Calculated properties

## AlAs2B (Amm2)
LDA results
volume: 17.4 Å³/atom

## Cl6PbSi (C2)
MACE-MPA-0+D3(BJ) (machine-learned potential) results
volume: 29.1 Å³/atom

## KF (Fm-3m)
PBEsol results
volume: 18.6 Å³/atom
experiment: volume 19.11 Å³/atom (diffraction)

## Cd6S3SeTe2 (P3m1), +3% biaxial strain in the (0001) plane
Stillinger-Weber (force field) results
volume: 29.3 Å³/atom

## HgCdSeTe (P3m1)
LDA results
volume: 29.9 Å³/atom

## GeSiTiZr (Pmm2), [100] axis strained uniaxially by +1.5%
PBEsol results
volume: 16.6 Å³/atom

## AgCo (P-6m2), -2% isotropic strain within the (11-20) plane
MACE-MPA-0 (machine-learned potential) results
volume: 14.4 Å³/atom

## 4H-Ag (P63/mmc)
PBEsol results
volume: 16.7 Å³/atom
experiment: volume 18.04 Å³/atom (diffraction)

## WTiSi2 (Pmc21), +1% uniaxial strain along [001]
PBEsol results
volume: 14.2 Å³/atom

## TaNbMo2Al12 (Pmmm)
PET-OMat-S (machine-learned potential) results
volume: 15.6 Å³/atom

## ordered Sn1.5Ge0.5C (P3m1)
PBE results
volume: 20.4 Å³/atom

## L12 Pd3Sn (Pm-3m)
PBE results
volume: 16.5 Å³/atom
experiment: volume 15.61 Å³/atom (diffraction)

## alpha-OSn
LDA results
volume: 16.3 Å³/atom
experiment: volume 17.46 Å³/atom (diffraction)

## RuCoNi (I4mm)
PBEsol results
volume: 11.4 Å³/atom

## monoclinic Ag2CO3, +1.5% isotropic strain within the (100) plane
PET-OMAD-S+D3(BJ) (machine-learned potential) results
volume: 11.9 Å³/atom
experiment: unstrained Ag2CO3 (P21/m): volume 12.57 Å³/atom (diffraction)

## CdZnO2 (Cm), +0.75% biaxial strain in the (001) plane
CHGNet 0.3.0 (machine-learned potential) results
volume: 14.7 Å³/atom